DFT results

| Crystal | Symmetry | Case | Method | Result | measured |
|---|---|---|---|---|---|
| BiTaO4 | P-1, triclinic | - | revTPSS | calculated largest gap near EF 3.072 eV; calculated highest occupied to lowest unoccupied eigenvalue gap 3.072 eV | band gap 3.06 eV (powder, UV-vis diffuse reflectance) |
| CaHgSn | P63mc | (10-10) surface, 8.3 Å film | HSE | calculated energy band gap 0.00 eV | - |